formula & symmetry & system & lab value & functional & remark & result \\
\hline
Mg2BaAs2 & I4/mmm, tetragonal & - & - & HSE & - & calculated energy gap 1.13 eV \\
Pt3Ru6Nb2Ta & C2/m, monoclinic & - & - & HSE & - & D(E) averaged from about 0.4 eV below to about 0.4 eV above E_F 0.472 states/eV per atom; Γ-point frequency of the computational cell's topmost phonon branch 240.3 cm-1 \\
BiYCd2O6 & R3, rhombohedral & - & - & GGA-PBEsol & - & cell volume per atom 13.8 Å3/atom \\
TlK2AsF6 & R3, rhombohedral & - & - & SevenNet-l3i5 (machine-learned potential) & - & formation energy -2.39 eV per atom \\
Mg2K2Si2O7 & P-31m, trigonal & - & - & DFT-LDA & without LO-TO splitting & maximum zone-center phonon frequency (no LO-TO splitting) 954 cm-1 \\
ZnSnS2 & P3m1, trigonal & - & - & HSE & - & calculated lowest direct band-gap energy E_dir 1.748 eV \\
Mg2BeSe3 & Cc & on the lattice of Mg2BeS3 & - & r²SCAN & - & softest optical mode frequency at q = 0 (negative if unstable) 52.08 cm-1 \\
SnAl2Si3O11 & P1, triclinic & - & - & SCAN+rVV10 & - & formation energy -2.86 eV per atom \\
ScZrY2P2 & Immm, orthorhombic & biaxial ε_∥ = +1.6%, (001) plane & - & HSE & - & softest optical mode frequency at q = 0 (negative if unstable) 126.1 cm-1 \\
GaCdZn2Sr & I4mm, tetragonal & - & - & PET-MAD-S 1.6 (machine-learned potential) & - & cell volume per atom 21.8 Å3/atom \\
Ti2Ag3 & C2/m & - & - & DFT-LDA & - & D(E) averaged from about 0.2 eV below to about 0.2 eV above E_F 1.261 states/eV per atom; degree of spin polarisation around E_F 22.97 %; maximum site-projected spin moment 0.577 Bohr magnetons \\
GaLaOSeS & P21/m, monoclinic & - & - & DFT-LDA & doubtful: it includes the strain energy of another functional's geometry & ΔH_mix relative to LaGaOS2 (Pbcm) and LaGaOSe2 (Pbcm) 7.633 meV/atom \\
InSc2N3 & P-3m1, trigonal & - & - & r²SCAN & - & calculated energy gap 1.41 eV \\
tetragonal double perovskite GaSr2SbO6 & - & - & band gap = 3.83 eV (B-site ordered tetragonal double perovskite, powder, 300 K, diffuse reflectance) & PBE0 & - & calculated energy gap 3.96 eV \\
ZrCuSn & P63mc & +1.5% biaxial strain in the (0001) plane & - & MGGAC & doubtful & D(E) averaged from about 0.2 eV below to about 0.2 eV above E_F 0.326 states/eV per atom \\
spinel zinc gallate & Fd-3m, cubic & at 6 GPa & - & GFN1-xTB (tight binding) & - & cell volume per atom 11.0 Å3/atom \\
Pb2FeNaO6 & R3, rhombohedral & - & - & r²SCAN+rVV10 & - & formation energy -1.31 eV per atom \\
Ga2InAlSb3As & Cm, monoclinic & - & - & MACE-MPA-0 (machine-learned potential) & - & formation energy -0.19 eV per atom \\
Al7Ba2Si & P-4m2, tetragonal & - & - & PET-OMat-S (machine-learned potential) & - & bulk modulus B 52 GPa \\
NaScSSe & P3m1 & - & - & WC & - & calculated energy gap 1.64 eV \\
AgLiPd6Pt4 & I4/mmm, tetragonal & - & - & GGA-PBEsol & - & softest optical mode frequency at q = 0 (negative if unstable) 57.20 cm-1 \\
Bi2Zn3Ca3SbH3 & R3, rhombohedral & - & - & r²SCAN & - & electron band mass 0.23 m_e \\
WNiF6 & R-3, rhombohedral & - & - & r²SCAN+rVV10 & - & hole effective mass (harmonic mean over directions) 2.663 m_e; maximum site-projected spin moment 1.680 Bohr magnetons \\
Ge2Bi2STe4 & R3m, rhombohedral & - & - & rVV10 & - & cell volume per atom 31.6 Å3/atom \\